First-principles data

bcc Fe (Im-3m), (0 0 1) surface plane, 11.3 Å film by PBE -> net spin moment 2.52 Bohr magnetons per atom
GeTe, sheet by HSE03 -> theoretical electronic band gap 1.04 eV
Al4TeSSe2 (P3m1) by LDA -> formation energy -0.65 eV atom⁻¹
Ge2Sc2Se5 (P-3m1), freestanding sheet, 1 layer by rev-vdW-DF2 -> formation energy -1.00 eV atom⁻¹
SnP, (100) film, about 12 Å thick by rev-vdW-DF2 -> WF 4.77 eV
TiCuAl3 (P3m1), (11-20) surface, 6.2 Å film by PBEsol -> mean nearest-neighbor separation 2.541 Å, slab thickness between the outermost nuclei 4.526 Å, shortest interatomic distance 2.378 Å
HfSiC2 (P3m1), C-site N (N_C) (next to 4 Si), 25% N by r²SCAN (remark: doubtful: the moment doesn't fit the electron count, so bands are partly filled on this k-mesh) -> total magnetization of the cell 0.875 Bohr magnetons, highest spin moment of any atom 0.170 Bohr magnetons
Ge5SiC2 (R3m) by PBE -> electronic DOS in a window of about ±0.4 eV centered on the Fermi energy 0.114 states/eV per atom
AlGaN2 (Cm) by HSE06@PBE -> theoretical electronic band gap 4.27 eV
In2Si2O7 (C2/m) by PBEsol -> theoretical minimum direct energy gap 2.932 eV
SnVO4 (Cmmm) by vdW-DF-C09 (remark: doubtful: it includes the strain energy of another functional's geometry) -> formation energy -2.12 eV atom⁻¹
PtIrHf2Si2 (Pmc2_1), Pt-site Cu (Cu_Pt), 1 in 4 by PBEsol -> electronic DOS in a window of about ±0.4 eV centered on the Fermi energy 0.429 states/eV per atom
beta-MoB (Cmcm), (0 0 1) surface plane, 7.7 Å film by LDA -> WF 4.44 eV
ZnMg3Si4O12 (C2) by MACE-MPA-0 (machine-learned potential) -> compression modulus 91 GPa
AlGaO3 (R3) by RPBE -> theoretical largest energy gap near the Fermi level 4.135 eV, theoretical HOMO-LUMO energy gap ΔEHL 4.135 eV [experiment: AlGaO3 (alloy, R-3c): band gap = 6.45 eV (film, XPS energy-loss onset)]
Mg4SiGe (P4/mmm), neutral Ge vacancy (V_Ge), 24-atom cell by PBEsol (remark: doubtful: a missing or small moment may come from starting with too little spin, or none) -> total magnetization of the cell 0.000 Bohr magnetons, highest spin moment of any atom 0.000 Bohr magnetons
B2 RuTi (Pm-3m), neutral Ti-on-Ru antisite defect (Ti_Ru), 32-atom cell by r²SCAN -> average outward breathing displacement of the defect's nearest neighbours 0.034 Å, maximum host-atom displacement Δr_max 0.034 Å
MgGeN2 (P3m1), neutral O interstitial (O_i), under +1.6% of biaxial strain in the (0001) plane (on the ordered crystal's own axes), 36-atom cell, from the pure elements by MACE-MPA-0 (machine-learned potential) -> E_f -0.02 eV
Ni3CoSi8 (P4/mmm), Ni-site Fe (Fe_Ni) (site 2 of 2), 1 in 12 by SevenNet-l3i5 (machine-learned potential) -> substitution energy -0.63 eV
Mg3ZnO4 (Cmmm) by PBEsol+D3 (remark: doubtful) -> directionally averaged hole effective mass (harmonic mean) 1.251 m0
PtCoO2 (R-3m) by PBEsol -> average band velocity magnitude at EF 5.873 10⁵ m/s
Mg3CaLiB3N6 (R-3m) by PET-OMat-S (machine-learned potential) (remark: doubtful: the cell and its end members may not have kept one structure) -> mixing enthalpy with respect to Im-3m LiCa4B3N6 and Im-3m LiMg4B3N6 -17.90 meV per atom
NiPdSi (P31m), neutral Si vacancy (V_Si) (next to 6 Ni and 3 Pd), 27-atom cell by PBE -> electronic DOS in a window of about ±0.4 eV centered on the Fermi energy 0.466 states/eV per atom
L10 NiPd (P4/mmm) by PBEsol -> electronic DOS in a window of about ±0.4 eV centered on the Fermi energy 1.502 states/eV per atom, spin polarization P close to the Fermi level -56.15 %, highest spin moment of any atom 0.766 Bohr magnetons, intraband plasma frequency ωp (isotropic average) 7.082 eV, ħω_p,ab 7.090 eV, Drude ħω_p (c-axis component) 7.066 eV